Computed values

## SrMnGe₂ [I-4m2, tetragonal]
DFT (r2SCAN) results
theoretical density: 5.41 g/cm^3
ΔE vs. competing phases: 40 meV/atom
cohesive energy Ec: 3.70 eV/atom
Fermi-level density of states: 0.30 per eV per atom

## Y2HfTaN5 [Cm]
DFT (PBEsol) results
E_f: -1.6 eV/atom

## LiAlSi₂N₄ [Cmc2₁, orthorhombic]
DFT (PBE) results
E_f: -1.1 eV/atom

## Rb₂NiP₂ [Pnma, orthorhombic]
hybrid DFT (HSE06) results
theoretical minimum direct band gap: 2.17 eV

## KCoCl₄ [C2/c, monoclinic]
DFT (r2SCAN) results
theoretical density: 2.56 g/cm^3
ΔE vs. competing phases: 44 meV/atom
cohesive energy Ec: 3.10 eV/atom

## Ti₅W₃B₄N₄ [Pmm2, orthorhombic]
DFT (r2SCAN) results
G: 199 GPa
modulus of elasticity: 489 GPa

## K₂NaInBi₂ [Ibam, orthorhombic]
r2SCAN+rVV10 results
theoretical band gap: 0.5 eV

## Ni₃In₄Ga [R-3m, rhombohedral]
DFT (r2SCAN) results
theoretical density: 8.39 g/cm^3
ΔE vs. competing phases: 24 meV/atom
cohesive energy Ec: 3.53 eV/atom
Fermi-level density of states: 0.34 per eV per atom

## K₂PoTe₂ [Cmce, orthorhombic]
hybrid DFT (HSE06) results
theoretical minimum direct band gap: 1.05 eV

## Ga2(HPO3)3·H2O [P1]
DFT (PBE) results
atomic volume: 16 Å^3/atom

## BiOsO₄ [C2/c, monoclinic]
DFT (r2SCAN) results
theoretical density: 10.13 g/cm^3
ΔE vs. competing phases: -23 meV/atom
cohesive energy Ec: 4.87 eV/atom

## Cd₃BeS₄ [Pmn2₁, orthorhombic]
r2SCAN+rVV10 results
theoretical density: 4.52 g/cm^3
ΔE vs. competing phases: 19 meV/atom
cohesive energy Ec: 3.40 eV/atom

## Fe₂(NH₃)₂S₃ [R32, rhombohedral]
DFT (r2SCAN) results
E(lowest non-altermagnetic order) − E(lowest altermagnetic order): 3.1 meV per magnetic atom
maximal altermagnetic spin-splitting energy: 0.07 eV

## LiFe5O8 [P63mc]
r2SCAN+U results
atomic volume: 10 Å^3/atom
observed: LiFe5O8 (P4332): volume 10.32 Å³/atom (diffraction)

## Lu(CN₂)Cl [Fmmm, orthorhombic]
DFT (PBE) results
net magnetization: 0.0 μB per atom

## K₅IO₆ [Cm, monoclinic]
DFT (r2SCAN) results
theoretical density: 3.38 g/cm^3
cohesive energy Ec: 3.25 eV/atom

## KAsO₂ (potassium metaarsenite) [Pbcm, orthorhombic]
hybrid DFT (HSE06) results
theoretical minimum direct band gap: 5.21 eV

## SnMoCl₆ [P2, monoclinic]
r2SCAN+U+rVV10 results
maximum local magnetic moment: 2.06 Bohr magnetons
magnetisation μ0M: 0.00 T
ferromagnetic stabilization energy relative to the lowest competing magnetic order: -7.6 meV per magnetic atom

## NiCoAlO4 [P2/c]
r2SCAN+U results
net magnetization: 0.0 μB per atom

## KCo₂F₆ [Imma, orthorhombic]
r2SCAN+U results
atomic volume: 15 Å^3/atom

## Co₂TaWTe₂ [R3m, rhombohedral]
r2SCAN+rVV10 results
theoretical band gap: 0.0 eV

## LaYMn₂O₆ [R3, rhombohedral]
r2SCAN+U results
E_f: -3.0 eV/atom

## LiAuF₂ [P6₃/mmc, hexagonal]
DFT (r2SCAN) results
atomic volume: 12 Å^3/atom

## Na5VO4(SO4) [P21]
DD-r2SCANH results
theoretical band gap: 8.8 eV

## YRh2Si2 [I4/mmm]
DFT (r2SCAN) results
E_f: -1.2 eV/atom

## CeMgF₆ [P2₁/c, monoclinic]
r2SCAN+U results
G: 18.5 GPa
modulus of elasticity: 32 GPa

## Lu₃O₄I [R-3m, rhombohedral]
DFT (PBE) results
net magnetization: 0.0 μB per atom

## Tl₂Cu₅O₈ [Immm, orthorhombic]
DFT (r2SCAN) results
theoretical density: 6.70 g/cm^3
ΔE vs. competing phases: 122 meV/atom
cohesive energy Ec: 3.73 eV/atom

## RbCuHfTe₃ [Cmcm, orthorhombic]
r2SCAN+rVV10 results
E_f: -0.9 eV/atom

## CdIn₂S₄ (cadmium thioindate) [Fd-3m, cubic], gap: G0W0, wavelength: 480, thickness: 500
r2SCAN+rVV10 with independent particles and G0W0's gap results
spread in the absorption edge across light polarizations: 0.00 eV
optical absorption coefficient α at 480 nm: 0.00 per μm
theoretical maximum solar cell efficiency for a film 500 nm thick: 5.7 %
electronic contribution to the relative permittivity at the independent-particle level: 6.03
observed: electronic permittivity 6.5

## Ba₂MnAs₂ [Ibam, orthorhombic]
DFT (PBE) results
atomic volume: 31 Å^3/atom

## LaNi5Si2P [Cmcm]
DFT (r2SCAN) results
theoretical density: 6.98 g/cm^3
ΔE vs. competing phases: 24 meV/atom
cohesive energy Ec: 5.19 eV/atom
Fermi-level density of states: 0.56 per eV per atom